Crystal & Symmetry & System & Functional & Result & lab value \\
\hline
Cs$_2$SrHgF$_6$ & Fm$\bar{3}$m, No. 225 & - & r2SCAN meta-GGA & calculated least direct gap 4.40 eV & - \\
KBaLu3O6 & C2 & - & HSE06 hybrid DFT & calculated least direct gap 5.36 eV & - \\
KTcCuH$_9$ & P$\bar{6}$m2, No. 187 & - & r2SCAN meta-GGA & calculated least direct gap 2.08 eV & - \\
barium metaniobate & P6$_3$/mcm, No. 193 & - & HSE06 hybrid DFT & calculated least direct gap 5.26 eV & BaNb2O6 (C2221): band gap 3.77 eV (powder, diffuse reflectance) \\
RbAlSe$_2$ & I$\bar{4}$m2, No. 119 & - & HSE06 hybrid DFT & calculated least direct gap 3.01 eV & - \\
KCaF3 & R3c & - & HSE06 hybrid DFT & calculated least direct gap 8.90 eV & KCaF3 (Pnma): band gap 10.86 eV \\
silver thiogallate & P$\bar{4}$m2, No. 115 & - & HSE06 hybrid DFT & calculated least direct gap 1.78 eV; density 4.62 g/cm³; energy above competing phases 31 meV/atom & AgGaS2 (chalcopyrite, I-42d): band gap 2.73 eV (300 K), density 4.72 g/cm³ (X-ray) \\
BiCdO$_3$ & R3, No. 146 & spin-unpolarized & r²SCAN+D4 & calculated least direct gap 1.66 eV & - \\
CsSiF$_5$ & Imm2, No. 44 & - & HSE06 hybrid DFT & calculated least direct gap 8.50 eV; density 2.35 g/cm³ & - \\
KCu3S2 & P-3m1 & - & HSEsol & calculated least direct gap 2.63 eV; density 3.47 g/cm³; energy above competing phases -18 meV/atom & KCu3S2 (CsAg3S2 type, C2/m): density 4.46 g/cm³ (X-ray density, X-ray diffraction); KCu3S2 (C2/m): band gap 1.46 eV (powder, UV-vis absorption) \\
Li$_2$SiTeO$_6$ & R3, No. 146 & - & HSE06 hybrid DFT & calculated least direct gap 5.81 eV & - \\
MnS$_2$O$_7$ & C2, No. 5 & - & HSE06 hybrid DFT & calculated least direct gap 6.47 eV & - \\